1. lithium tantalate (LiTaO3) (P-1): MACE-MPA-0 (machine-learned potential) cell volume per atom 12.8 Å³/atom; vs measured: LiTaO3 (R3c): volume = 10.56 Å³/atom (diffraction)